We ran DFT-PBEsol on a (10-10)-oriented slab of HfAgZn (about 13 Å thick (on the ordered crystal's own axes), with Cu for the outermost Ag) and found that its calculated energy band gap is 0.00 eV. When CuMnBiSe3(010) surface (space group P21/m, no. 11) (7.9 Å film) is calculated with DFT (r2SCAN) (remark: not the ground state), the calculated energy band gap is 0.92 eV. When the (110) surface of Fe5O8 (space group C2/m) (4.8 Å film) is calculated with hybrid DFT (HSE06), the calculated energy band gap is 1.03 eV. When a two-dimensional (2D) nanosheet of β-indium(II) selenide (space group P63/mmc, no. 194) (1 layer) is calculated with r2SCAN+D3(BJ), the calculated energy band gap is 2.03 eV. When bulk InSe (P63/mmc) is measured, the band gap is 1.28 eV. When ordered Hf0.8Zr0.2C(110) surface (space group I4/mmm, no. 139) (4.6 Å film) is calculated with DFT-PBEsol, the calculated energy band gap is 0.00 eV. When FrCsKNbO4 (space group I-4, no. 82) is calculated with vdW-DF-cx, the calculated energy band gap is 3.66 eV. When Zr3Co2PtAl3 (space group P-62m) is calculated with r2SCAN-L, the calculated energy band gap is 0.00 eV. When Cs2Ni3Te4 (space group Fmmm, no. 69) is calculated with TM, the calculated energy band gap is 0.44 eV. We ran hybrid DFT (HSE06) on TiPtGa(11-20) surface (space group P63/mmc, no. 194) (8.7 Å film) and found that its calculated energy band gap is 0.00 eV. We ran HSE12 on a (010) film of Ti5In (about 12 Å thick, with Nb for the outermost Ti) and found that its calculated energy band gap is 0.00 eV. We ran hybrid DFT (HSE06) on LaRhIn2 (space group Cmcm, no. 63) and found that its calculated energy band gap is 0.00 eV. We ran HISS+SOC on a (11-20)-oriented slab of MgCN2 (magnesium carbodiimide) (about 8 Å thick, with Zn for the outermost Mg) and found that its calculated energy band gap is 5.02 eV.